Task: estimate the G0W0 from r2SCAN, before the exciton result for InVO₈Se₂ (Pm, #6).
Answer: calculated band gap by G0W0, before the exciton 3.69 eV

Q: What does DFT-r2SCAN give for In₂MgLi₅ (I4/mmm, #139)?
A: The density is 3.18 g/cm³, the energy above competing phases is 55 meV/atom, the cohesive energy is 2.04 eV/atom and the states at Fermi level is 0.37 per eV per atom.

In the lab, HgCs2Se2 (Pbam) shows a volume of 39.83 Å³/atom (100 K, diffraction).
Q: What does DFT-HSE06 give for HgCs₂Se₂ (I4/mmm, #139)?
A: The volume is 48.9 Å³ per atom.

Q: What does r2SCAN+U give for V₆Fe₄Mg₃O₂₄ (P1, #1)?
A: The formation energy is -2.32 eV per atom.

Task: estimate the r2SCAN+rVV10 result for the (111) surface of Sn₂Tl₂Rb (I4/mmm, #139).
Answer: surface energy 0.54 J/m²

Q: What does HSE06+D3 give for orthorhombic Sb₂O₃ (Pccn, #56)?
A: The magnetic moment is 0.00 μB per atom.

Task: estimate the perturbation theory (r2SCAN) result for Cs2GeSe3 (C2/m).
Answer: electronic permittivity, as AMSET was given it 4.0

Task: estimate the r2SCAN+rVV10 result for the (001) surface of Be₂CaN₂ (I4/mcm, #140).
Answer: ionization energy 2.06 eV